DFT results

Crystal	Space group	Case	Functional	Calculated energy gap [eV]	measured
ordered Ge₀.₉Sn₀.₁	#82	biaxially strained by +1.6% in the (001) plane, cell otherwise fixed	PBEsol	0.00	Ge0.9Sn0.1 (alloy, Fd-3m): smallest direct gap 0.53 eV (film, 59 nm, 82 K, photovoltage spectroscopy)
Ag1 Bi1 Cu1 K4 Sb1	#8	+1% strain applied along the [001] axis	ωB97X	5.26	-
Hf3 Se7 Te1 Ti1	#156	-	HSE06	0.00	-
Ag2 Pt3 Ti1	#65	-	r2SCAN+SOC	0.00	-
Hg1 Pb3 Te4	#123	at p = 4 GPa	PBEsol	0.00	-
Al1 In2 Sb3	#8	-	HSE06@PBE	0.88	-
C1 Ge3 Si2	#156	-	r2SCAN	0.00	-
rock-salt BaS	Fm-3m	+0.8% biaxial strain in the (111) plane	HSE06	3.10	unstrained BaS (NaCl type, Fm-3m): band gap 3.81 eV (single crystal, 2 K, indirect, X conduction band to Gamma valence band)
Co1 Ir1 Mg1 Zr1	#216	-	PBEsol	0.00	-
Ga4 S2 Se1 Te1	#1	-	HSE06+D3	1.91	-
B3 Cr5	#140	at p = 12 GPa	PBEsol	0.00	B3 Cr5 (I4/mcm) at ambient pressure: band gap 0 eV (metallic, no gap)
LaRuFeSi2	I-4m2	-	r2SCAN+SOC	0.00	-
Bi2 Mn6 P1	#189	nonmagnetic calculation	optB88-vdW	0.00	-
ordered Cr₂Al₀.₅Ga₀.₅	#129	-	HSE12s	0.00	-
La2Sn2O7	Fd-3m	-1% uniaxial strain along [001]	PBE0	5.14	unstrained La2Sn2O7 (pyrochlore, Fd-3m): band gap 4.5 eV
Mn1 P2 Pt1 Y1	#119	-	HSE06	0.00	-
LuCu6S8	Fm-3m	-	SCAN	0.00	-
fcc Ar	Fm-3m	+1.6% biaxial strain in the (111) plane, other dimensions held	GLLB-SC	15.33	unstrained Ar (solid, Fm-3m): band gap 14.16 eV
Co1 Ni1 Si3 V1	#160	+2.25% strain applied along the [11̄00] axis	HSE06	0.25	-
Bi1 Ca2 In1 S5	#36	-	r2SCAN	1.94	-
InGeS3	C2/m	at 0.5 GPa	PBEsol+D3(BJ)	0.62	-
ordered VS₁.₅Se₀.₅	#156	lattice fixed to that of Cr₂S₃Se	LDA (VWN)	0.00	-
KBaSrO6At	F-43m	-	PBEsol+D3(BJ)	1.51	-
C₄H₃F₂N	#61	at p = 3 GPa	HSE06+D3(BJ)	4.49	-